DFT results

compound  symmetry  functional  remark  ΔE_f [eV/atom]  observed
Li2CdSnTe3Se  Cm  r2SCAN  -  -0.7  -
CaAg4Au  R3m  r2SCAN  -  -0.2  -
Ca2MgSi3  R-3m  r2SCAN  -  -0.3  -
TaNbC  Cm  PBEsol  -  -0.6  -
In3AlGa2Sb6  P31m  PBEsol  -  -0.1  -
BNbO4  F-43m  PBEsol  -  -2.6  -
Sc2ZrN3  Immm  MACE-MPA-0 (machine-learned potential)  -  -1.9  -
MgAu2Al  Fm-3m  SCAN  -  -0.7  -
Fr2KInH2F4  I4/mmm  PBEsol  -  -1.9  -
Hg2InAlCl4  Cm  PBEsol  -  -1.0  -
ordered In0.2Al0.8P  I-4  PBEsol  -  -0.5  -
Sr2Bi2O2Te3  C2/m  r2SCAN+D4  doubtful: it includes the strain energy of another functional's geometry  -1.5  -
NbNi3  Pm-3m  HSE06  -  0.0  NbNi3 (Pmmn): formation enthalpy = -127.2 kJ/mol (powder, calorimetry)
BaMgGe  P4/nmm  PBEsol  -  -0.6  -
Mn3Ni2  Immm  optB86b-vdW  doubtful: it includes the strain energy of another functional's geometry  0.1  -
Cu2MgSiTe4  I-42m  PBEsol  -  -0.2  -
BaSrSb2O4Cl2  Amm2  MACE-MPA-0 (machine-learned potential)  -  -2.2  -
Cs2PbS2O8  R-3m  PBEsol  -  -1.8  -
BaGa2Te4  Cccm  PET-OMat-S (machine-learned potential)  -  -0.8  -
Sn2Ge2SSe3  R3m  PBEsol  doubtful: it relaxed to a cell whose proportions differ from the given one's by over 8%  -0.3  -
Mg2CdZnSe4  I-42m  r2SCAN+rVV10  doubtful: it includes the strain energy of another functional's geometry  -1.1  -
TiMoGeSi3  C2  MS2  doubtful: it includes the strain energy of another functional's geometry  -0.3  -
La2C2P4ClF  Pm  HSE06  -  -0.8  -
ordered Mg0.75Zn0.25Se  I-42m  MS-B86bl  -  -1.1  -